With DFT-r2SCAN, we obtain for Ni13Zn3 in Amm2 a bulk elastic modulus of 195 GPa.
With DFT-r2SCAN, we obtain for the (111) face of orthorhombic Mg5Zn6 in Cmmm a γ_surf of 0.79 J/m^2.
Calculations on monoclinic Hf6CN5 in C2/m with DFT-r2SCAN yield a r2SCAN plasma frequency of 6.47 eV, an electrical resistivity of a square nanowire 8 nm wide at 300 K (r2SCAN) of 30.2 μΩ cm, a Ziman resistivity ρ_e-ph at T = 77 K (r²SCAN) of 1.95 μΩ cm, a r2SCAN Drude scattering time τ at 300 K of 7.0 fs, a r2SCAN relative temperature coefficient of the electron-phonon resistivity, d(ln ρ)/dT, at 300 K of 0.429 % per K and an electrical resistivity anisotropy ratio (max/min) of 1.31.
With DFT-HSE06, we obtain for cubic Zr3WN6 in Ia-3 a calculated minimum vertical gap between the valence and conduction bands of 1.87 eV.
In the lab, CuNbO3 (C2/m) shows a band gap of 2.0 eV. With DFT-HSE06, we obtain for rhombohedral CuNbO3 in R-3 a calculated energy gap of 2.41 eV.
With DFT-HSE06, we obtain for CaSnGeO5 in C2/c a calculated minimum vertical gap between the valence and conduction bands of 4.53 eV.
With DFT-r2SCAN, we obtain for the (321) surface of ZrMo2Al4 in I4/mmm a work function Φ of 4.14 eV.
Calculations on triclinic LiCo8O16 in P-1 with r2SCAN+U+rVV10 (remark: the magnetic order is undecided) yield a largest atomic magnetic moment of 1.04 μB and a magnetic polarization J of 0.05 T.
Calculations on tetragonal BaRuB in P4/nmm with vdW-DF3-opt2 yield a net magnetic moment μ of 0.16 Bohr magnetons per atom.
With AMSET without the carriers' screening of phonons (r2SCAN's bands fitted to HSE06's, with spin-orbit coupling), we obtain for tetragonal Ga2SiTe in I-42d an AMSET thermopower at n = 10¹⁹ cm⁻³ and T = 600 K of -429 μV K⁻¹, a polar optical phonon scattering rate of electrons in the pure crystal at 600 K of 31.2 per ps, a ratio of POP to total scattering rate for electrons in the pristine crystal at T = 600 K of 73 % and a σ (AMSET, n_e = 10¹⁹ cm⁻³, T = 600 K) of 169 S/cm.
With r2SCAN with independent particles and HSEsol's gap, we obtain for orthorhombic Li2GeTe3 in Cmc21 (gap: own, wavelength: 589, thickness: 500) a polarization-dependent absorption edge shift of 0.19 eV, an absorption coefficient at 589 nm of 2.79 per μm, a photovoltaic efficiency limit for an absorber thickness of 500 nm of 16.4 % and an electronic contribution to the relative permittivity at the independent-particle level of 6.87.
Calculations on antifluorite dimagnesium carbide with DFT-r2SCAN yield a V/N of 13.3 Å³ per atom.
Calculations on tetragonal SnVO4 in P-421m with r2SCAN+U yield a calculated minimum vertical gap between the valence and conduction bands of 1.50 eV.
With r2SCAN with the gap of HSE06, with independent particles, we obtain for spinel zinc gallate an extinction coefficient κ of the film at a wavelength of 248 nm of 0.16 and a n (film, λ = 248 nm) of 2.14.
Calculations on orthorhombic Sc4TaN5 in Immm with Eliashberg theory (on r2SCAN's linear response, with PBEsol's spin-orbit correction) yield a ξ_clean (r²SCAN, incl. spin-orbit coupling correction, if any) of 80 nm, a λ_ep⟨(ħω)²⟩ in r²SCAN, including any correction for spin–orbit coupling of 922 meV² and an Allen-Dynes logarithmic average frequency ω_ln (r2SCAN, any SOC correction included) of 19.7 meV.
With r2SCAN+U, we obtain for PrMn2O5 in Pbam (remark: without scattering by spins) a lattice thermal conductivity along the a axis at 300 K from the Boltzmann transport equation with r2SCAN+U of 10.71 W/(m·K), a κ_lat,b (300 K, BTE, r²SCAN+U) of 13.56 W/(m·K), a κ_L along c at 300 K (r2SCAN+U, phonon BTE) of 15.78 W/(m·K), a maximum directional κ_L at 300 K from the r2SCAN+U phonon Boltzmann transport equation of 15.78 W/(m·K) and an average lattice thermal conductivity of the isotopically pure crystal at 300 K (BTE, r2SCAN+U) of 13.41 W/(m·K).
With r2SCAN+rVV10, we obtain for anti-Ruddlesden-Popper Sr4P2O an interband spacing to the next-higher band at the electron band edge of 0.80 eV, a smallest energy separation to the next band among states near the valence band maximum of 0.00 eV, an effective hole mass m_h* along the direction of smallest mass of 0.79 m_e, a hole effective mass in the heaviest direction of 1.51 m_e, an energy separation between the VBM and the opposite-spin valence band edge of 0.00 eV and a separation ΔE between the top valence band and the next lower band at the hole band edge of 0.06 eV.
Calculations on monoclinic sodium orthoantimonate in P2/c with r2SCANh yield a calculated minimum vertical gap between the valence and conduction bands of 4.05 eV, a calculated E_g^SOC of 4.06 eV, a crystal density of 4.40 g/cc and a formation energy with respect to competing phases of -96 meV atom⁻¹.
With DFT-PBEsol, we obtain for orthorhombic calcium metaniobate in Pbcn (temperature: 300) a κ_L along the c axis at 300 K from the phonon BTE with PBEsol of 5.04 W/(m·K).
Calculations on orthorhombic BaSrAuSi3 in Cmme with DFT-r2SCAN yield a formation energy from the elements of -0.68 eV per atom.
Calculations on rhombohedral In3Te4 in R-3m with optB86b-vdW yield a net magnetic moment μ of 0.00 Bohr magnetons per atom.
With DFT-r2SCAN, we obtain for ZnInGaO4 in R3m a bulk elastic modulus of 181 GPa.
In the lab, SmZnAsO (P4/nmm) shows a band gap of 1.9 eV (optical). With DFT-HSE06, we obtain for tetragonal SmZnAsO in P4/nmm (remark: 4f levels left out) a calculated energy gap of 1.77 eV.
Calculations on orthorhombic ScHf2Ga3 in Amm2 with DFT-r2SCAN yield a crystal density of 8.96 g/cc, a formation energy with respect to competing phases of 17 meV atom⁻¹, a cohesive energy per atom of 4.83 eV per atom and a DOS at E_F of 0.57 per eV per atom.